{"compound": "tetragonal Cs2ClBr", "space_group": "P4/mmm, No. 123", "method": "PET-OMAD-S (machine-learned potential)", "volume per atom [Å³/atom]": 43.8}
{"compound": "(010) monoclinic CuInSeS surface", "space_group": "Cc, No. 9", "system": "4.0 Å slab", "method": "r2SCAN", "computed VBM–CBM gap [eV]": 1.73, "measured": "bulk CuInSeS (alloy, I-42d): band gap = 1.2 eV"}
{"compound": "cubic CsKAgGaF6", "space_group": "F-43m, No. 216", "method": "SevenNet-0 (machine-learned potential)", "VRH shear modulus G [GPa]": 8.52, "Hill-averaged Young's modulus [GPa]": 24.01, "maximum phonon frequency at Γ (simulation cell) [cm-1]": 471.2, "Poisson's ratio (Voigt–Reuss–Hill average)": 0.409, "aggregate compressional wave velocity VP [km s⁻¹]": 3.525, "isotropic aggregate VS [km s⁻¹]": 1.381}
{"compound": "InAlNSb", "space_group": "R3m", "method": "PET-MAD-S 1.6 (machine-learned potential)", "VRH shear modulus G [GPa]": 25.96, "Hill-averaged Young's modulus [GPa]": 69.16, "single-crystal elastic constant C11 [GPa]": 101.2, "single-crystal elastic constant C12 [GPa]": 46.22, "single-crystal elastic constant C13 [GPa]": 46.72, "single-crystal elastic constant C33 [GPa]": 142.9}
{"compound": "(010) monoclinic InGa2Al2As5 surface", "space_group": "Cm, No. 8", "system": "4.1 Å slab", "method": "PBE+D3(BJ)", "ionization potential [eV]": 5.36}
{"compound": "AlN (aluminium nitride)", "system": "(10-10)-oriented film, t ≈ 14 Å, outermost Al atoms replaced with Ga", "method": "PBE", "⟨dNN⟩ [Å]": 1.873, "separation of the outermost nuclei along the surface normal [Å]": 11.73, "minimum distance d_min from a substitution site to any atom in the rest of the slab [Å]": 1.817}
{"compound": "(100) orthorhombic Al3PSb2 surface", "space_group": "Imm2, No. 44", "system": "8.4 Å slab", "method": "LAK", "electron affinity χ [eV]": 4.04}
{"compound": "rhombohedral Na5Li3HfO6", "space_group": "R3, No. 146", "method": "PBEsol", "ρ_calc [g/cm³]": 3.864, "⟨dNN⟩ [Å]": 2.080, "a [Å]": 5.789, "unit-cell parameter c [Å]": 18.23, "avg. distance from Li to its 4 NNs [Å]": 2.108, "avg. distance from Na to its 4 NNs [Å]": 2.324}
{"compound": "triclinic Sn3Si5Ge8", "space_group": "P1, No. 1", "system": "neutral Sn vacancy (V_Sn) (site 2 of 3), 32 atoms per supercell", "method": "PBEsol", "remark": "doubtful", "net magnetic moment of the simulation cell (spin only) [Bohr magnetons]": 0.111, "maximum spin magnetic moment on a single atom [Bohr magnetons]": 0.018}
{"compound": "(11-20) trigonal GaAlAs2 surface", "space_group": "P3m1, No. 156", "system": "12.0 Å slab", "method": "PBEsol", "computed VBM–CBM gap [eV]": 1.12}
{"compound": "K", "space_group": "Im-3m", "system": "(001) surface, 10.4 Å film", "method": "PBEsol", "vacuum work function [eV]": 2.29, "measured": "K (Im-3m): work function = 2.25 eV (approximate, photoelectric threshold)"}
{"compound": "Rh (metallic rhodium)", "system": "(111)-oriented film, ~9 Å thick", "method": "revPBE", "density of states within about 0.2 eV of the Fermi energy [states/eV per atom]": 1.682}
{"compound": "hexagonal VNb2CN2", "space_group": "P-6m2, No. 187", "system": "vanadium-site Bi (Bi_V), 1 in every 4 substituted", "method": "LDA", "density of states within about 0.4 eV of the Fermi energy [states/eV per atom]": 0.489}
{"compound": "hexagonal LaCl3", "space_group": "P63/m", "system": "(0001) surface, 6.5 Å film", "method": "HSE06", "computed Eg (direct) [eV]": 5.540, "measured": "bulk LaCl3 (P63/m): optical gap = 6.53 eV (10 K, luminescence excitation spectrum)"}
{"compound": "(101) tetragonal Ir2ZnB2 surface", "space_group": "I4/mmm, No. 139", "system": "8.7 Å slab", "method": "PBE", "surface energy [J m⁻²]": 2.11}
{"compound": "(010) monoclinic MgSnO2 surface", "space_group": "P21/m, No. 11", "system": "3.5 Å slab", "method": "PBE", "ionization potential [eV]": 4.69}